PBEsol+D3(BJ) run on zincblende HgSe, -1% strain applied along the [111] axis finished: volume = 28 Å³/atom; vs lab value: unstrained HgSe (F-43m): volume 28.15 Å³/atom (diffraction)
DFT-HSE06 run on tetragonal HfPtNiSi₂ (space group I-4m2) finished: volume = 15 Å³/atom
PET-OMAD-S (machine-learned potential) run on orthorhombic Sn₂Ge₃ (space group Imma) finished: volume = 27 Å³/atom
SCAN run on tetragonal NbNiSi (space group P4/nmm) finished: volume = 13 Å³/atom
HISS run on Ga2PSb (space group R3m) finished: volume = 24 Å³/atom
PET-MAD-S 1.6 (machine-learned potential) run on Na2CaHfTe4 (space group P2/m), at 6 GPa finished: volume = 26 Å³/atom
SOGGA11 run on tetragonal Na₂SrSiO₄ (space group I-42m) (remark: doubtful: it relaxed to a cell whose proportions differ from the given one's by over 8%) finished: volume = 15 Å³/atom
DFT-r2SCAN run on cubic ScCu₄Cd (space group F-43m), -2.4% isotropic strain within the (110) plane finished: volume = 14 Å³/atom